- Ni₂Co₇ (Immm, No. 71), +2% biaxial strain in the (100) plane: MEAM (force field) volume 11.3 Å³ per atom
- TlInAl₂Po₄ (P4/nbm, No. 125): rSCAN (remark: doubtful: the gap is so narrow that the bands may be crossed or inverted) calculated energy band gap 0.10 eV
- W2NbGe2 (P4/mbm): SevenNet-l3i5 (machine-learned potential) Hill-averaged shear modulus GH 69.75 GPa, Hill Young's modulus EH 188.5 GPa, C11 310.4 GPa, C12 159.5 GPa, C13 168.7 GPa, C33 288.3 GPa
- Ta2VSnSe8 (P3m1), -1% uniaxial strain along [11-20]: rev-vdW-DF2 net magnetization 0.09 μB/atom
- ordered Cs₂Cd₀.₅Zn₀.₅Ge (C2/m, No. 12), -3% biaxial strain in the (001) plane: r2SCAN volume 39.0 Å³ per atom
- SrCaOsH₆ (F4̄3m, No. 216): r2SCAN conduction-band effective mass 0.73 mₑ
- YScN₂ (R3̄m, No. 166): r2SCAN calculated minimum vertical band gap 1.095 eV
- V₅CuC₂ (Immm, No. 71): r2SCAN density of states within about 0.2 eV of the Fermi energy 0.610 states/eV per atom
- full-Heusler ZrCo₂Ga: PBEsol+SOC density of states within about 0.2 eV of the Fermi energy 0.486 states/eV per atom, largest local spin magnetic moment μ_spin 0.558 Bohr magnetons, largest orbital moment magnitude on any atom 0.018 Bohr magnetons
- TiWAs₂ (Pmc2₁, No. 26): BLYP density of states within about 0.2 eV of the Fermi energy 0.407 states/eV per atom
- CdZnTe2 (Fdd2): HSE06 volume 32.0 Å³ per atom
- Zn2Hg2SSe3 (R3m): Stillinger-Weber (force field) (remark: without LO-TO splitting) highest optical phonon frequency at Γ 420 cm-1
- C₄Cl₃CoO₄Si (R3, No. 146): HISS calculated minimum vertical band gap 6.053 eV
- Cs2Hg2Te3 (C2/m), +1.5% shear strain between [100] and [010]: PBEsol energy relative to the unstrained structure 0.292 meV atom⁻¹, τ 0.151 GPa
- Ti5Mo3 (P4/mmm): MS-B86bl density of states within about 0.2 eV of the Fermi energy 1.556 states/eV per atom
- Ti2Fe2Ir2SnAl (P-4m2): WC calculated energy band gap 0.00 eV
- LaP₂ (Fm3̄m, No. 225): PBEsol (remark: without LO-TO splitting) highest optical phonon frequency at Γ 206 cm-1
- PbHfO₃ (P4mm, No. 99): HSE06@PBE calculated minimum vertical band gap 3.690 eV [observed: PbHfO3 (perovskite, Pbam): band gap 3.4 eV (optical measurement)]
- ZrCo₅ (F4̄3m, No. 216): PET-OMat-S (machine-learned potential) bulk modulus 159 GPa
- XeF2 (I4/mmm): rVV10 mh* (harmonic average over directions) 1.400 mₑ
- Cu₅WSi₄ (P4/mmm, No. 123): r²SCAN+rVV10 volume 12.8 Å³ per atom
- Pb2TiO4 (I4/mmm), at 12 GPa: RS-DDH calculated energy band gap 2.08 eV
- PtAg₃Cu₄ (Pmm2, No. 25): LDA (remark: doubtful: it includes the strain energy of another functional's geometry) E_form 0.04 eV per atom
- AlTaNi₂ (P4/mmm, No. 123): HSEsol (remark: without LO-TO splitting) highest optical phonon frequency at Γ 324 cm-1